Simulation summary

Crystal	Space group	System	expt.	Method	Remark	ω_max(Γ) [cm^-1]
O3Sn5Zr	P31m, no. 157	-	-	PET-OMat-S (machine-learned potential)	without LO-TO splitting	596
GePbSe2Sn2Te2	Pm, no. 6	-1.6% (001) biaxial strain	-	rVV10	without LO-TO splitting	173
B2HfO6Sr	R-3c, no. 167	-	-	SevenNet-l3i5 (machine-learned potential)	without LO-TO splitting	1204
GeIrV	F-43m, no. 216	-	-	PET-OMAD-S (machine-learned potential)	without LO-TO splitting	239
AuIn4Pd2	C2/m, no. 12	[010], [001] shear strain component = +3%	-	PBEsol	doubtful: the k-mesh, or the interpolation on it, may be too coarse; without LO-TO splitting	171
Al2GeIr2	P-3m1, no. 164	-	-	PBEsol	without LO-TO splitting	360
chalcopyrite cadmium germanium arsenide	-	-	highest zone-centre phonon 273.7 cm⁻¹ (room-temperature micro-Raman)	r2SCAN	without LO-TO splitting	262
Cu4V3	P6/mmm, no. 191	-	-	PBEsol	without LO-TO splitting	332